Simulation summary

BeCdSiO4 in I-4
functional: hybrid DFT (HSE06)
volume: 11.4 Å³ per atom

ZrTiVN3 in P3m1
functional: DFT (r2SCAN)
density of states within about 0.4 eV of the Fermi level: 0.553 states/eV per atom

TlSnBi in I4mm
functional: MACE-MPA-0 (machine-learned potential)
remark: doubtful: the cell is unstable against strain in DFT
elastic constant C11: 26.59 GPa
elastic constant C12: 27.86 GPa
elastic constant C13: 24.28 GPa
elastic constant C33: 28.32 GPa
elastic constant C44: 9.99 GPa

CuSiP2 in Ima2
functional: MACE-MPA-0 (machine-learned potential)
formation energy: -0.13 eV per atom

LaAu2BiS4 in P2/m
functional: DFT (r2SCAN)
density of states within about 0.2 eV of the Fermi level: 0.051 states/eV per atom

cubic PdSe2, at 2 GPa
functional: AM05
volume: 19.0 Å³ per atom
measured: PdSe2 (Pbca) at ambient pressure: volume 21.20 Å³/atom (diffraction)

Ca3Ag2Sn2As4 in P-3m1, +0.5% biaxial strain in the (0001) plane
functional: rev-vdW-DF2
density of states within about 0.4 eV of the Fermi level: 0.163 states/eV per atom
energy relative to the unstrained cell: 0.427 meV/atom
mean in-plane stress, positive in tension: 0.668 GPa

Rb2AgF5 in P4/mmm, -1% uniaxial strain along [100]
functional: DFT (r2SCAN)
lattice constant c: 4.365 Å
density: 4.010 g/cm³
mean distance to the nearest neighbour: 2.269 Å
shortest distance from Rb to its first shell of neighbours: 2.962 Å
longest distance from Rb to its first shell of neighbours: 3.039 Å
mean transverse strain: 0.154 %